First-principles data

monoclinic Ti5Sr2Ba3O15 (No. 12) by rev-vdW-DF2 -> energy of formation -3.3 eV/atom
triclinic InTlP2Se6 (No. 2) by r2SCAN -> energy of formation -0.4 eV/atom
hübnerite (WMnO4) by revPBE -> energy of formation -1.9 eV/atom; vs experiment: formation enthalpy = -1306 kJ/mol, or -2.2557 eV/atom (298 K)
kagome-staircase V2Ni3O8 by B3LYP -> energy of formation -2.1 eV/atom
ferruccite (NaBF4) (No. 63) by r2SCAN+rVV10 -> energy of formation -3.2 eV/atom; vs experiment: formation enthalpy = -1845 kJ/mol (298 K, Kubaschewski's thermochemical tables)
SmScO3 (Pnma) by HSE06 -> energy of formation -3.7 eV/atom
monoclinic CuP2 (No. 14) by LDA -> energy of formation -0.2 eV/atom; vs experiment: formation enthalpy = -29 kcal/mol (298 K)
hexagonal Co3CeB2 (No. 191) by r2SCAN+D3 -> energy of formation -0.4 eV/atom